DFT results

According to r²SCAN, Ti₄CrFe₂Pt in R3m, #160 (lattice fixed to that of Ti₄CrFe₂Ni) has a computed band gap of 0.0 eV.
At the LDA level, θ-Al2Cu in I4/mcm shows a volume of 14 Å³/atom. When Al2Cu (I4/mcm) is measured, the volume is 14.96 Å³/atom (diffraction).
According to PBE+D3, Cd₂SeTe in P3m1, #156 (+1.5% biaxial strain parallel to (0001)) has a volume of 32 Å³/atom.
At the PET-MAD-S 1.6 (machine-learned potential) level, Hf₃TiAl₂C₂ in P3m1, #156 shows a formation energy of -0.8 eV/atom.